Computed values

[r²SCAN] Zn3Mg2STe4 (R3m) (remark: without LO-TO splitting): highest zone-center phonon frequency = 371 cm⁻¹
[MACE-MPA-0 (machine-learned potential)] BaPd₂Sn₂ (C2/m), +0.8% strain applied along the [100] axis (remark: without LO-TO splitting): highest zone-center phonon frequency = 163 cm⁻¹
[GGA-PBEsol] rhombohedral tetraaluminium tricarbide (R3̄m), [0001], [112̄0] shear strain component = +3.6% (remark: without LO-TO splitting): highest zone-center phonon frequency = 857 cm⁻¹ [expt.: Al4C3 (R-3m): highest zone-centre phonon 864 cm⁻¹ (the highest of six Raman-active modes, at room temperature, by Raman spectroscopy, on a powder)]
[PET-MAD-S 1.6 (machine-learned potential)] RbLiCdF₆ (P312) (remark: without LO-TO splitting): highest zone-center phonon frequency = 463 cm⁻¹
[GGA-PBEsol] InAl3P3Sb (Pmm2), +3% biaxial strain in the (001) plane (remark: without LO-TO splitting): highest zone-center phonon frequency = 397 cm⁻¹
[r²SCAN] CsK₃AuCl₃ (Pm3̄m), (111) biaxial strain, ε = +3% (remark: without LO-TO splitting): highest zone-center phonon frequency = 155 cm⁻¹
[HISS] YNi4Sn (Cmmm) (remark: without LO-TO splitting): highest zone-center phonon frequency = 319 cm⁻¹
[vdW-DF3-opt1] zirconium monotelluride (P4/nmm), +2.4% (001) biaxial strain, out-of-plane dimension fixed (remark: without LO-TO splitting): highest zone-center phonon frequency = 186 cm⁻¹
[GGA-PBEsol] BaAlAs2O8 (P-3m1) (remark: without LO-TO splitting): highest zone-center phonon frequency = 922 cm⁻¹
[r2SCAN+D3(BJ)] LaBrI₂ (Cmcm), (010) biaxial strain, ε = -1.5% (remark: without LO-TO splitting): highest zone-center phonon frequency = 167 cm⁻¹
[GGA-PBEsol] CaPtSi2 (P63/mmc) (remark: without LO-TO splitting): highest zone-center phonon frequency = 334 cm⁻¹
[PET-MAD-S 1.6 (machine-learned potential)] Ba₂LuPO₆ (Fm3̄m), (001) biaxial strain, ε = +1.6% (remark: without LO-TO splitting): highest zone-center phonon frequency = 742 cm⁻¹
[r²SCAN] GeSn₆C (P3m1), (0001) biaxial strain, ε = +2.4% (remark: without LO-TO splitting): highest zone-center phonon frequency = 514 cm⁻¹
[GGA-PBEsol] SnSi₃ (Pmmn), (010) biaxial strain, ε = -2.25% (remark: without LO-TO splitting): highest zone-center phonon frequency = 499 cm⁻¹
[PET-OMat-S (machine-learned potential)] Cu₂ZnSnS₂Te₂ (Fmm2), pressure: 2 GPa (remark: without LO-TO splitting): highest zone-center phonon frequency = 282 cm⁻¹
[r²SCAN] L12 Fe₃Ge, -3% [111] uniaxial strain, lateral dimensions fixed (remark: without LO-TO splitting): highest zone-center phonon frequency = 318 cm⁻¹